Computed values

L12 Fe3Pt (Pm-3m, no. 221); HSE06 (remark: doubtful: the run may have ended in a false, metastable or unconverged electronic or spin state); density of states within about 0.2 eV of the Fermi level 0.731 states/eV per atom; spin polarisation near the Fermi level -78.13 %; largest spin moment on one atom 3.314 μB; vs measured: ordered moment 2.7 μB (for Fe)
KNaIn2IBr3 (Pm); HSE06; energy of formation -1.21 eV/atom
Al5P3Sb2 (I-4m2, no. 119); r²SCAN; hole mass (harmonic mean over directions) 0.283 m_e; shear modulus (Hill average) 42.38 GPa; Young's modulus (Hill average) 106.8 GPa; elastic constant C11 140.2 GPa; elastic constant C12 28.80 GPa
RbKCl2 (R-3m, no. 166); HSE06; calculated smallest direct gap 6.288 eV
Ca3S2Te (P-3m1, no. 164), -2.25% biaxial strain in the (0001) plane; PBEsol (remark: without LO-TO splitting); top optical phonon 302 cm-1
Cu4Zr2Se3S3 (Cm); PBEsol (remark: without LO-TO splitting); top optical phonon 362 cm-1
MgCu2-type LaCo2; HSE06; volume 18.2 Å³/atom
TiNi5 (Cmmm, no. 65); HSE03 (remark: without LO-TO splitting); top optical phonon 273 cm-1
MgAgPdZn (F-43m); MACE-MPA-0 (machine-learned potential); shear modulus (Hill average) 24.33 GPa; Young's modulus (Hill average) 66.69 GPa; elastic constant C11 95.83 GPa; elastic constant C12 80.63 GPa; elastic constant C44 50.22 GPa; Poisson's ratio (Hill average) 0.370
PtS (P42/mmc), -1.5% uniaxial strain along [100]; GFN1-xTB (tight binding) (remark: without LO-TO splitting); top optical phonon 371 cm-1
AgCu2Sn2 (P-6m2, no. 187); HSE06; density of states within about 0.2 eV of the Fermi level 0.295 states/eV per atom
TiTaPtAl5 (P4/mmm, no. 123); HLE17; density of states within about 0.2 eV of the Fermi level 0.930 states/eV per atom